| compound | symmetry | case | theory | remark | result | expt. |
|---|---|---|---|---|---|---|
| tetragonal LaFeZn2 | P4/mmm | - | PET-OMat-S (machine-learned potential) | not the ground state | elastic stiffness c44 36.96 GPa; Poisson's ratio (Voigt–Reuss–Hill average) 0.372 | - |
| YLuCl6 | - | 2D sheet | PBEsol | - | conduction band minimum below the vacuum level 3.2 eV | - |
| monoclinic HfPtSe4 | P2/m | (100)-plane biaxial strain: +1.5% | PET-OMat-S+D3(BJ) (machine-learned potential) | - | E(ε) − E(0) 3.412 meV atom⁻¹; mean in-plane stress σ_∥ (positive = tensile) 1.597 GPa | - |
| monoclinic ordered CdS0.25Se0.25Te0.5 | Pm | pressurized to 2 GPa | PBEsol | - | atomic volume 29 Å³/atom | - |
| orthorhombic Ta2VC3 | Immm | - | PBE | - | density of states within about 0.2 eV of the Fermi energy 0.445 states/eV per atom | - |
| Rb2LiCr3F12 | R-3m | - | r2SCAN | - | largest local magnetic moment (spin contribution) 2.860 μ_B | - |
| cubic Ti4Co7Ge6 | Im-3m | - | MACE-MPA-0 (machine-learned potential) | - | atomic volume 13 Å³/atom | - |
| L12 Fe3Pd | Pm-3m | - | r²SCAN+rVV10 | doubtful | avg. Fermi velocity v_F 3.062 10⁵ m/s | - |
| Mn | Fm-3m | at 4 GPa | PBE | doubtful | atomic volume 11 Å³/atom | Mn (I-43m) at ambient pressure: volume = 12.20 Å³/atom (diffraction) |
| monoclinic InS | C2/m | - | LDA | - | bulk modulus B_0 41 GPa | - |
| CdTe | - | - | PBEsol | - | linear birefringence (e-ray index minus o-ray index) 0.000 | - |
| rhombohedral ScIn2GaO6 | R3 | - | PBE | - | static ε_r 17 | - |
| monoclinic TaMo2Cu2Al6 | Cm | (001)-plane biaxial strain: +1.6% | PBE | - | maximum first-shell bond length around molybdenum 2.997 Å; out-of-plane strain ε_⊥ for the (001) orientation -1.597 % | - |
| Ni2HfTiO6 | R3 | - | PBEsol | - | largest local magnetic moment (spin contribution) 1.520 μ_B | - |
| monoclinic ordered Sn0.25Ge0.25Si0.5O2 | Pm | -2.25% equibiaxial strain in (100), other strain components zero | PBEsol | - | E(ε) − E(0) 19.66 meV atom⁻¹; mean in-plane stress σ_∥ (positive = tensile) -15.19 GPa | - |
| trigonal CoAgGa | P3m1 | alternating spin-up and spin-down (10-11) planes | PBE | - | density 8.829 g/cm3; avg. NN distance r_NN 2.549 Å | - |
| cubic LiC | Fm-3m | - | WC | doubtful: it includes the strain energy of another functional's geometry | ΔE (vs. Immm phase) 1946 meV atom⁻¹ | - |
| monoclinic MgSnGe2Sb4 | Cm | uniaxially strained by +3% along [010] | r2SCAN | - | lattice parameter along the a axis 11.41 Å; unit cell dimension b 6.423 Å; cell length c 8.118 Å; density 5.960 g/cm3; avg. NN distance r_NN 2.840 Å; shortest Mg–neighbor distance in the first coordination shell 2.917 Å | - |
| ZrO2 | P42/nmc | - | PBE | doubtful | orientationally averaged effective hole mass (harmonic average) 1.597 m₀ | - |
| SrC2N2S2 | C2/c | - | GLLB-SC | doubtful | m_e* 1.71 m₀ | - |
| trigonal Al3P2As | P3m1 | - | r²SCAN+D3(BJ) | - | calculated VBM–CBM gap 1.7 eV | - |
| tetragonal Na3Cl2Br | I4/mmm | +3% equibiaxial strain in (110), other strain components zero | HSE06@PBE | - | calculated direct band gap 5.660 eV | - |
| InAlSe3 | Cm | - | PBE+D3(BJ) | - | frequency of the lowest Γ-point optical mode (negative values denote imaginary frequencies) 34.83 cm-1 | - |
| rhombohedral ordered Mg0.5Zn0.5O | R-3m | - | PBE0@PBE | - | calculated direct band gap 5.568 eV | Mg0.5Zn0.5O (alloy, P63mc): band gap = 4.5 eV (film) |